Simulation summary

- Hf4PdHg (space group P4/mmm): r2SCAN+rVV10 density of states within about 0.2 eV of the Fermi energy 0.600 states/eV per atom
- beta-cristobalite silicon(IV) oxide (space group No. 122): N12 volume 15.9 Å3/atom [experiment: SiO2 (P3121): volume = 12.58 Å³/atom (diffraction)]
- Ba₂PtAu (space group No. 38): optB86b-vdW density of states within about 0.2 eV of the Fermi energy 0.550 states/eV per atom, avg. Fermi velocity vF 5.195 10⁵ m/s
- HgYOSe (space group No. 5), fixed HgBiOSe cell: HSE06 theoretical band gap Eg 2.31 eV